DFT results

r²SCAN+SOC predicts that Mo2As3 (space group C2/m) has an electronic density of states near the Fermi level (within about 0.2 eV) of 0.379 states/eV per atom.
HSE06 predicts that K3SbO4 (space group P-43n, cubic) ((001) plane strained biaxially by -4.5%) has a calculated minimum direct band gap of 4.586 eV, an E_strain of 22.39 meV/atom and an average in-plane normal stress (+ tensile, − compressive) of -3.968 GPa.
In the lab, C52H32N6 (P-1) shows a volume of 10.63 Å³/atom (295 K, diffraction). SevenNet-0+D3(BJ) (machine-learned potential) gives C52H32N6 (space group P-1, triclinic) a volume of 10.1 Å3/atom.
PET-OMat-S (machine-learned potential) gives AlCo5 (space group P-62m, hexagonal) ((0001) plane strained biaxially by +1%) a volume of 11.3 Å3/atom.
r2SCAN gives Al2Co (space group Fm-3m, cubic) an electronic density of states near the Fermi level (within about 0.2 eV) of 0.603 states/eV per atom, an average band velocity magnitude at EF of 5.887 10⁵ m/s, a GH of 55.64 GPa, an E_Hill of 145.6 GPa, a C11 of 207.9 GPa and a C12 of 86.46 GPa.
PBEsol gives Fe3CoTa4 (space group P4/mmm, tetragonal) a bulk elastic modulus of 239 GPa.
MACE-MPA-0 (machine-learned potential) gives CoFePtNi (space group P4mm) a C11 of 136.8 GPa, a C12 of 252.1 GPa, a C13 of 170.8 GPa, a C33 of 265.3 GPa and a C44 of 105.1 GPa.
vdW-DF-cx predicts that AlHg2RbTe4 (space group I222, orthorhombic) has an electron effective mass of 0.22 m0.